First-principles data

1. MnP-type NiSi (Pnma): revPBE modulus of elasticity in shear (isotropic) 75.7 GPa, tensile modulus (isotropic) 196 GPa, orientation-averaged Poisson's ratio 0.295, elastic stiffness c11 258 GPa, elastic stiffness c12 156 GPa, elastic stiffness c13 87.7 GPa; vs measured: NiSi (Pnma): Young's modulus 132 GPa (average in polycrystalline thin film)
2. rock-salt AgBr (Fm-3m): revPBE modulus of elasticity in shear (isotropic) 6.69 GPa, tensile modulus (isotropic) 18.7 GPa, orientation-averaged Poisson's ratio 0.398, elastic stiffness c11 37.8 GPa, elastic stiffness c12 26.7 GPa, elastic stiffness c13 26.7 GPa; vs measured: shear modulus 8.8 GPa, Young's modulus 24.7 GPa, Poisson's ratio 0.399, C11 56.2 GPa (rock salt, single crystal), C12 33 GPa (single crystal, 293 K, ultrasonic)
3. dimorphite (tetraarsenic trisulfide) (Pnma): DFT-r2SCAN modulus of elasticity in shear (isotropic) 3.20 GPa, tensile modulus (isotropic) 8.14 GPa, orientation-averaged Poisson's ratio 0.270, elastic stiffness c11 10.7 GPa, elastic stiffness c12 4.2 GPa, elastic stiffness c13 4.0 GPa
4. Ca4Al6WO16 (I-43m): PBE+U modulus of elasticity in shear (isotropic) 34.3 GPa, tensile modulus (isotropic) 90.3 GPa, orientation-averaged Poisson's ratio 0.316, elastic stiffness c11 106 GPa, elastic stiffness c12 69.3 GPa, elastic stiffness c13 69.3 GPa
5. BaV2O6·H2O (P212121): optB88-vdW modulus of elasticity in shear (isotropic) 17.9 GPa, tensile modulus (isotropic) 46.1 GPa, orientation-averaged Poisson's ratio 0.286, elastic stiffness c11 64.0 GPa, elastic stiffness c12 32.3 GPa, elastic stiffness c13 25.8 GPa
6. tetragonal Cu3SbSe4 (I-42m): optB88-vdW modulus of elasticity in shear (isotropic) 18.6 GPa, tensile modulus (isotropic) 50.5 GPa, orientation-averaged Poisson's ratio 0.359, elastic stiffness c11 76.1 GPa, elastic stiffness c12 52.2 GPa, elastic stiffness c13 51.8 GPa; vs measured: shear modulus 19 GPa (298 K), Young's modulus 53 GPa (298 K), Poisson's ratio 0.3 (polycrystal, 96.6% dense, 295 K, from measured sound velocities)
7. zincblende aluminum antimonide: DFT (LDA) modulus of elasticity in shear (isotropic) 30.3 GPa, tensile modulus (isotropic) 77.1 GPa, orientation-averaged Poisson's ratio 0.272, elastic stiffness c11 84.4 GPa, elastic stiffness c12 42.5 GPa, elastic stiffness c13 42.5 GPa; vs measured: shear modulus 32.5 GPa (isotropic average), Young's modulus 83 GPa (polycrystal, 298 K), Poisson's ratio 0.268 (isotropic average of measured elastic constants), C11 87.7 GPa (single crystal, 300 K), C12 43.41 GPa (single crystal, 298 K)
8. zincblende indium(III) arsenide: optB86b-vdW modulus of elasticity in shear (isotropic) 25.1 GPa, tensile modulus (isotropic) 64.9 GPa, orientation-averaged Poisson's ratio 0.293, elastic stiffness c11 73.8 GPa, elastic stiffness c12 41.5 GPa, elastic stiffness c13 41.5 GPa; vs measured: shear modulus 28 GPa, Young's modulus 74 GPa, Poisson's ratio 0.28 (polycrystal), C11 84.4 GPa (cubic), C12 45.3 GPa (cubic ZnS structure)
9. sillenite Bi12GeO20: revPBE modulus of elasticity in shear (isotropic) 20.5 GPa, tensile modulus (isotropic) 52.7 GPa, orientation-averaged Poisson's ratio 0.289, elastic stiffness c11 86.3 GPa, elastic stiffness c12 19.4 GPa, elastic stiffness c13 19.4 GPa; vs measured: shear modulus 32 GPa, Young's modulus 82 GPa, Poisson's ratio 0.216 (cubic, single crystal, 295 K, Hill average of single-crystal constants, adiabatic, resonance), C11 128 GPa (point group 23, single crystal), C12 30.5 GPa (single crystal, 300 K)
10. kagome CsTi3Bi5: vdW-DF2 modulus of elasticity in shear (isotropic) 11.7 GPa, tensile modulus (isotropic) 30.0 GPa, orientation-averaged Poisson's ratio 0.281, elastic stiffness c11 61.9 GPa, elastic stiffness c12 28.5 GPa, elastic stiffness c13 11.7 GPa
11. B1 rubidium bromide: optB88-vdW modulus of elasticity in shear (isotropic) 7.27 GPa, tensile modulus (isotropic) 18.9 GPa, orientation-averaged Poisson's ratio 0.297, elastic stiffness c11 39.8 GPa, elastic stiffness c12 3.3 GPa, elastic stiffness c13 3.3 GPa; vs measured: shear modulus 6.5 GPa (298 K, Hill average of single-crystal elastic constants, ultrasonic), Young's modulus 17 GPa (polycrystal, 298 K), Poisson's ratio 0.298 (rock salt, single crystal, 295 K, Hill average of single-crystal constants, ultrasonic pulse), C11 31.85 GPa (rock salt, single crystal), C12 4.8 GPa (NaCl type, single crystal, 298 K)
12. zincblende cadmium(II) sulfide: MS2 modulus of elasticity in shear (isotropic) 17.0 GPa, tensile modulus (isotropic) 46.6 GPa, orientation-averaged Poisson's ratio 0.371, elastic stiffness c11 72.6 GPa, elastic stiffness c12 54.0 GPa, elastic stiffness c13 54.0 GPa; vs measured: CdS (P63mc): shear modulus 15 GPa, Young's modulus 45 GPa, Poisson's ratio 0.364 (isotropic average of measured elastic constants)
13. tetragonal trinickel phosphide: DFT (LDA) modulus of elasticity in shear (isotropic) 67.5 GPa, tensile modulus (isotropic) 186 GPa, orientation-averaged Poisson's ratio 0.376, elastic stiffness c11 318 GPa, elastic stiffness c12 220 GPa, elastic stiffness c13 207 GPa
14. B1 potassium fluoride: r2SCAN+D3 modulus of elasticity in shear (isotropic) 18.7 GPa, tensile modulus (isotropic) 48.2 GPa, orientation-averaged Poisson's ratio 0.286, elastic stiffness c11 84.4 GPa, elastic stiffness c12 14.1 GPa, elastic stiffness c13 14.1 GPa; vs measured: shear modulus 16 GPa, Young's modulus 41 GPa, Poisson's ratio 0.28, C11 65.6 GPa (NaCl structure, single crystal, 298 K, adiabatic, ultrasonic), C12 15 GPa (cubic, single crystal, 298 K)
15. cubic niobium stannide: PBE0 modulus of elasticity in shear (isotropic) 7.68 GPa, tensile modulus (isotropic) 22.7 GPa, orientation-averaged Poisson's ratio 0.479, elastic stiffness c11 189 GPa, elastic stiffness c12 175 GPa, elastic stiffness c13 175 GPa; vs measured: Young's modulus 130 GPa (A15, polycrystal, 300 K, reacted layer, about 1-2 at.% Cu, slightly Sn-poor, vibrating reed), C11 253.8 GPa (single crystal, 300 K, ultrasonic velocity), C12 112.4 GPa (A15, single crystal)
16. NaVSi2O6 pyroxene: r2SCAN+rVV10 modulus of elasticity in shear (isotropic) 75.4 GPa, tensile modulus (isotropic) 189 GPa, orientation-averaged Poisson's ratio 0.251, elastic stiffness c11 237 GPa, elastic stiffness c12 94.8 GPa, elastic stiffness c13 57.1 GPa
17. hcp ruthenium metal: PBE+D3 modulus of elasticity in shear (isotropic) 212 GPa, tensile modulus (isotropic) 525 GPa, orientation-averaged Poisson's ratio 0.240, elastic stiffness c11 612 GPa, elastic stiffness c12 196 GPa, elastic stiffness c13 180 GPa; vs measured: shear modulus 173 GPa (hcp), Young's modulus 413.8 GPa (hcp), Poisson's ratio 0.25 (hcp), C11 562.6 GPa (hcp, single crystal, 298 K, adiabatic), C12 187.8 GPa (hcp, single crystal, 298 K, adiabatic), C13 168 GPa
18. α-Ti (P63/mmc): vdW-DF-cx modulus of elasticity in shear (isotropic) 47.6 GPa, tensile modulus (isotropic) 126 GPa, orientation-averaged Poisson's ratio 0.324, elastic stiffness c11 185 GPa, elastic stiffness c12 86.7 GPa, elastic stiffness c13 82.4 GPa; vs measured: shear modulus 43 GPa (approximate), Young's modulus 116 GPa (hcp, 293 K), Poisson's ratio 0.31 (polycrystal, 298 K, typical value, isotropic), C11 162 GPa (hcp, single crystal), C12 92 GPa (hcp), C13 69 GPa (hcp alpha, single crystal, ultrasonic)
19. gamma-cuprous chloride: r2SCAN+rVV10 modulus of elasticity in shear (isotropic) 7.83 GPa, tensile modulus (isotropic) 22.5 GPa, orientation-averaged Poisson's ratio 0.438, elastic stiffness c11 67.1 GPa, elastic stiffness c12 58.0 GPa, elastic stiffness c13 58.0 GPa; vs measured: shear modulus 8.78 GPa (zincblende, Hill average from single-crystal stiffnesses, ultrasonic pulse), Young's modulus 24.8 GPa, Poisson's ratio 0.396 (zincblende, Hill average from single-crystal stiffnesses, ultrasonic pulse), C11 45.4 GPa (sphalerite), C12 36.3 GPa (single crystal, 300 K)
20. MgO (Fm-3m): B3LYP modulus of elasticity in shear (isotropic) 127 GPa, tensile modulus (isotropic) 301 GPa, orientation-averaged Poisson's ratio 0.190, elastic stiffness c11 286 GPa, elastic stiffness c12 100 GPa, elastic stiffness c13 100 GPa; vs measured: shear modulus 128 GPa (cubic, polycrystal, 293 K), Young's modulus 300 GPa (cubic, polycrystal, 293 K), Poisson's ratio 0.18 (298 K), C11 286 GPa (periclase, single crystal, 298 K), C12 92 GPa (single crystal)
21. W5B21 (P63/m): HSEsol (remark: perhaps far from converged in the k-mesh) modulus of elasticity in shear (isotropic) 271 GPa, tensile modulus (isotropic) 630 GPa, orientation-averaged Poisson's ratio 0.162
22. orthorhombic lead hafnate (Pbam): optB86b-vdW modulus of elasticity in shear (isotropic) 77.1 GPa, tensile modulus (isotropic) 195 GPa, orientation-averaged Poisson's ratio 0.263, elastic stiffness c11 214 GPa, elastic stiffness c12 95.4 GPa, elastic stiffness c13 62.5 GPa
23. beta-brass (CuZn): DFT-PBEsol modulus of elasticity in shear (isotropic) 37.3 GPa, tensile modulus (isotropic) 103 GPa, orientation-averaged Poisson's ratio 0.376, elastic stiffness c11 146 GPa, elastic stiffness c12 134 GPa, elastic stiffness c13 134 GPa; vs measured: shear modulus 36.9 GPa (298 K, Hill average of single-crystal elastic constants, ultrasonic), Poisson's ratio 0.356 (298 K, adiabatic, Hill average of single-crystal elastic constants, ultrasonic), C11 129.1 GPa (bcc, single crystal, ordered), C12 109.7 GPa (298 K, adiabatic); CuZn (bcc): Young's modulus 98.067 GPa (polycrystal)
24. orthorhombic perovskite neodymium scandate: LAK modulus of elasticity in shear (isotropic) 87.5 GPa, tensile modulus (isotropic) 224 GPa, orientation-averaged Poisson's ratio 0.280, elastic stiffness c11 283 GPa, elastic stiffness c12 113 GPa, elastic stiffness c13 124 GPa
25. tetragonal barium molybdate: r2SCAN+D3 modulus of elasticity in shear (isotropic) 26.3 GPa, tensile modulus (isotropic) 69.8 GPa, orientation-averaged Poisson's ratio 0.324, elastic stiffness c11 101 GPa, elastic stiffness c12 59.8 GPa, elastic stiffness c13 47.0 GPa
26. monoclinic LaCOB (Cm): HSE06+D3 modulus of elasticity in shear (isotropic) 42.5 GPa, tensile modulus (isotropic) 113 GPa, orientation-averaged Poisson's ratio 0.324, elastic stiffness c11 166 GPa, elastic stiffness c12 71.2 GPa, elastic stiffness c13 88.3 GPa
27. monoclinic lead chromate: BLYP modulus of elasticity in shear (isotropic) 12.5 GPa, tensile modulus (isotropic) 30.8 GPa, orientation-averaged Poisson's ratio 0.231, elastic stiffness c11 74.5 GPa, elastic stiffness c12 3.2 GPa, elastic stiffness c13 18.3 GPa
28. cubic potassium manganese trifluoride: r2SCAN+D4 modulus of elasticity in shear (isotropic) 31.2 GPa, tensile modulus (isotropic) 81.7 GPa, orientation-averaged Poisson's ratio 0.307, elastic stiffness c11 128 GPa, elastic stiffness c12 41.8 GPa, elastic stiffness c13 41.8 GPa; vs measured: shear modulus 32.5 GPa (VRH average of elastic constants of Aleksandrov et al.), Poisson's ratio 0.294 (perovskite, single crystal, 298 K, Hill average of single-crystal constants, ultrasonic pulse), C11 114.6 GPa (perovskite, single crystal, 298 K, Brillouin light scattering), C12 39.7 GPa (perovskite, 293 K, sound velocity)
29. rocksalt ytterbium monotelluride: r2SCAN+D3 modulus of elasticity in shear (isotropic) 33.0 GPa, tensile modulus (isotropic) 79.3 GPa, orientation-averaged Poisson's ratio 0.203, elastic stiffness c11 121 GPa, elastic stiffness c12 6.4 GPa, elastic stiffness c13 6.4 GPa
30. bixbyite indium sesquioxide (Ia-3): vdW-DF-cx modulus of elasticity in shear (isotropic) 58.1 GPa, tensile modulus (isotropic) 155 GPa, orientation-averaged Poisson's ratio 0.335, elastic stiffness c11 234 GPa, elastic stiffness c12 118 GPa, elastic stiffness c13 118 GPa; vs measured: In2O3 (phase not stated): Young's modulus 160.03 GPa (film, 298 K, crystallised by plasma bombardment at -800 V bias, on glass, 30 nm indentation depth, nanoindentation)
31. cubic beryllium carbide (Fm-3m): DFT-PBEsol modulus of elasticity in shear (isotropic) 237 GPa, tensile modulus (isotropic) 514 GPa, orientation-averaged Poisson's ratio 0.0843, elastic stiffness c11 581 GPa, elastic stiffness c12 18.8 GPa, elastic stiffness c13 18.8 GPa; vs measured: Young's modulus 314.4 GPa (CaF2 type), Poisson's ratio 0.1 (ceramic, 298 K, hot pressed, 92% dense, 90-96% pure)
32. monticellite (CaMgSiO4) (Pnma): r2SCAN+D4 modulus of elasticity in shear (isotropic) 59.9 GPa, tensile modulus (isotropic) 153 GPa, orientation-averaged Poisson's ratio 0.275, elastic stiffness c11 158 GPa, elastic stiffness c12 82.6 GPa, elastic stiffness c13 62.7 GPa; vs measured: shear modulus 55.2 GPa (monticellite (olivine), single crystal, 298 K, isotropic average)